SevenNet-l3i5 (machine-learned potential) predicts that Si4GeSn3 (Cm) (-1% uniaxial strain along [100]) has a lowest optical-branch frequency at the BZ center (negative for an imaginary mode) of 72.69 cm^-1.

SOGGA predicts that the Ru-Rh-Al compound RuRh₄Al₅ (#123) has an atomic volume of 13.1 Å³/atom.

optB86b-vdW gives barium gold silicide (BaAu₃Si) (#107) (remark: doubtful: it includes the strain energy of another functional's geometry) a heat of formation of -0.56 eV atom⁻¹.

PET-MAD-S 1.6 (machine-learned potential) predicts that the Ba-Pt-In-Sn compound BaPtInSn₂ (#44) has a polycrystalline shear modulus in the Voigt-Reuss-Hill approximation of 29.99 GPa, a Young's modulus (Voigt–Reuss–Hill average) of 77.66 GPa, a Poisson's ratio (Voigt–Reuss–Hill average) of 0.295, a polycrystalline P-wave velocity of 3.497 km s⁻¹, a transverse wave speed cT in a polycrystalline solid of 1.887 km s⁻¹ and a Debye temperature (elastic) of 209.0 K.

PBEsol gives the Y-Ir compound YIr (#194) a ρab (phonon-limited, 300 K) of 82.95 μΩ cm, a c-axis electron-phonon resistivity at 300 K of 25.73 μΩ cm, a λep of 0.933 and an electronic mean free path at T = 300 K of 2.943 nm.

Experiment gives unstrained Ge3N4 (Fd-3m) a refractive index of 2.4 (Brillouin scattering combined with laser ultrasonics). r2SCAN predicts that alpha-trigermanium tetranitride (+1.2% [112̄0] uniaxial strain) has a lowest optical-branch frequency at the BZ center (negative for an imaginary mode) of 118.0 cm^-1, a relative permittivity εr (electronic contribution, averaged over directions) of 4.804 and a directionally averaged long-wavelength refractive index of 2.192.

LDA predicts that RuPt2Li (P4/mmm) (on the lattice of RuPt2Au) has a DOS within ~0.2 eV of EF of 0.916 states/eV per atom and an average band velocity magnitude at EF of 3.951 10⁵ m/s.

HSE06 predicts that the Hf-Mo compound Hf₂Mo (#63) (remark: without LO-TO splitting) has a maximum zone-center phonon frequency (no LO-TO splitting) of 209 cm^-1.

HSE06 gives cobalt cyanamide (#194) (under biaxial strain of -3% in the (0001) plane, other dimensions fixed) a lowest optical-branch frequency at the BZ center (negative for an imaginary mode) of 74.44 cm^-1.

LDA predicts that LuNi2P2 (P-3m1) has a DOS within ~0.2 eV of EF of 0.763 states/eV per atom.

r2SCAN predicts that hafnium zinc aluminum nitride (Hf₄ZnAlN₂) (#187) has a heat of formation of -1.11 eV atom⁻¹.

PET-OMAD-S (machine-learned potential) gives AgCd2AlTe4 (I-42m) (+1.5% biaxial strain in the (001) plane) an atomic volume of 32.4 Å³/atom.